crystal & symmetry & system & method & computed band gap [eV] & lab value \\
\hline
ScHfP₂ & I4₁/amd, #141 & - & r2SCAN+SOC & 0.00 & - \\
SrLa₂Cu & P4mm, #99 & - & PBEsol+D3(BJ) & 0.00 & - \\
Al₃BP₄ & Amm2, #38 & - & DFT-r2SCAN & 1.27 & - \\
In₂AlN₃ & P3m1, #156 & - & DFT-HSE06 & 1.37 & - \\
W2Ta2Si7Ge & I4mm & - & DFT-PBEsol & 0.00 & - \\
Mg3ZnO4 & Pmmm & at 12 GPa & DD-r2SCANH & 6.96 & - \\
CsTiO₆I & P312, #149 & biaxially strained by -3% in the (0001) plane, cell otherwise fixed & DFT-r2SCAN & 2.88 & - \\
GaS & R3̄m, #166 & [112̄0], [0001] shear strain component = +0.75% & rSCAN & 2.12 & GaS (3-layer polytype, R-3m): band gap 2.55 eV (film, room-temperature photoluminescence) \\
MgAgAs-type ScAuSn & - & - & DFT-HSE06 & 0.31 & - \\
BeAgAuGeS₄ & I4̄, #82 & - & GW (G0W0@r2SCAN) & 1.54 & - \\
ordered Hg₀.₅Zn₀.₅S & I4̄2d, #122 & - & WC & 0.51 & - \\
ZrMo₂O₈ & Pmn2₁, #31 & +2% [010] uniaxial strain & DFT-HSE06 & 4.68 & - \\
PbRuTeO₆ & P312, #149 & (0001) plane strained biaxially by +2% & HISS & 2.96 & - \\
kesterite Cu₂ZnSnSe₄ & - & at p = 1.5 GPa & DFT-HSE06 & 0.85 & Cu2ZnSnSe4 (tetragonal, I-4) at ambient pressure: band gap 1.0 eV \\
WPt₂Ni & I4/mmm, #139 & - & DFT-HSE06 & 0.00 & - \\
SiGe3O8 & P1 & - & DFT-HSE06 & 5.96 & - \\
Rb₂AgTlI₄ & P2/m, #10 & keeping the Rb₂KTlI₄ lattice & DSH+SOC & 4.74 & - \\
MoPt₂Au₂ & P3̄m1, #164 & - & PBEsol+DMFT & 0.00 & - \\
AlTe & R3̄m, #166 & (0001) plane strained biaxially by -1.5% & PBEsol+D3 & 0.67 & - \\
ordered Mg₀.₂₅Cd₀.₇₅Se & Cm, #8 & - & optB88-vdW & 1.10 & - \\
Zn₂Cd₅Te₇ & Imm2, #44 & - & OFR2 & 1.05 & - \\
YSc₂GaN₄ & Pmmm, #47 & keeping the YSc₂InN₄ lattice & DFT-PBEsol & 0.54 & - \\
VSn₃ & I4/mmm, #139 & - & r2SCAN+D3(BJ)-ATM & 0.00 & - \\
BaS₃ & Aea2, #41 & +2.4% [010] uniaxial strain & DFT-PBEsol & 0.98 & BaS3 (P-421m): band gap 2.6 eV (film, 295 K, optical transmission) \\